Experiment gives Ge2Ti (Fddd) a band gap of 0 eV (metallic, no gap). With r²SCAN+rVV10, we obtain for TiSi2-type Ge2Ti a computed Eg of 0.0 eV.

Calculations on Ge3Lu8NiO20 (P1) with HSE06 yield a computed Eg of 1.8 eV.

With r2SCAN, we obtain for Ca2CuIn3 (P3m1) a computed Eg of 0.0 eV.

In the lab, Ca2SnO4 (Pbam) shows a band gap of 5.05 eV. Calculations on Ca2SnO4 (Pbam) with DD-r²SCANH with spin-orbit coupling yield a computed Eg of 5.8 eV.

With HSE06, we obtain for Ga2La4O9 (P2_1/c) a computed Eg of 5.3 eV.

Calculations on B2O6Tl2Zr (R-3m) with HSE06 yield a computed Eg of 4.8 eV.

Calculations on Be2Te3Zn (Imm2) with HSE06 yield a computed Eg of 2.6 eV.

Calculations on CuNa2Se4Ta (P-42m) with r2SCAN yield a computed Eg of 2.2 eV.

With HSE06, we obtain for CMgN2 (I-42d) a computed Eg of 5.5 eV.

With HSE06, we obtain for Al6Ca4O12Te (I-43m) a computed Eg of 4.2 eV.

With r²SCAN+U, we obtain for O4TiV2 (Cmmm) a computed Eg of 0.8 eV.

With r²SCAN+rVV10, we obtain for Rb2S4Zn3 (Ibam) a computed Eg of 3.3 eV.

Calculations on O7Sc3Ta (Cmcm) with HSE06 yield a computed Eg of 5.1 eV.

With HSE06, we obtain for InS3Sc (Fddd) a computed Eg of 2.4 eV.

With HSE06, we obtain for AlGeNd (I4_1md) (remark: 4f levels left out) a computed Eg of 0.0 eV.

Calculations on B4Mg (Pnma) with DD-r²SCANH yield a computed Eg of 0.8 eV.

Calculations on B4S7Sr (Pmn2_1) with HSE06 yield a computed Eg of 3.9 eV.

With HSE06, we obtain for S3SbSc (P2_1/m) a computed Eg of 1.3 eV.

With r2SCAN, we obtain for Pt2SbSi2 (P6_3/mmc) a computed Eg of 0.0 eV.

With evGW0, we obtain for Sr3Ga2O6 (I4/mmm) a computed Eg of 3.7 eV.

With HSE06, we obtain for AgClSb2Te3 (P2_1/m) a computed Eg of 0.5 eV.

With HSE06, we obtain for Li2N2Th (P-3m1) a computed Eg of 3.3 eV.

Calculations on AgLaMg (P-62m) with HSE06 yield a computed Eg of 0.0 eV.

Experimentally, Ga2Te5 (I4/m) has a smallest direct gap of 1.36 eV (film, optical absorption corrected for scattering). Calculations on Ga2Te5 (I4/m) with DD-r²SCANH with spin-orbit coupling yield a computed Eg of 1.4 eV.

With HSE06, we obtain for In2O5P (P-1) a computed Eg of 3.4 eV.

With r2SCAN, we obtain for GeScTa (P4/nmm) (no spin) a computed Eg of 0.0 eV.

In the lab, InS2Tl (C2/c) shows a band gap of 2.2 eV (indirect). Calculations on InS2Tl-III (P6_3/mmc) with HSE06 yield a computed Eg of 0.9 eV.

With PBE0, we obtain for wolframite-type O4ScTa a computed Eg of 6.6 eV.

Calculations on In2MgTe4 (I-4) with HSE06+D3 yield a computed Eg of 2.1 eV.

With HSE06, we obtain for AgAsTeO6 (P-31c) a computed Eg of 2.1 eV.

When NY (Fm-3m) is measured, the band gap is 1.5 eV. With HSE06, we obtain for B1 NY a computed Eg of 1.1 eV.

With HSE06, we obtain for SrSm2Se4 (I-42d) (remark: 4f levels left out) a computed Eg of 2.5 eV.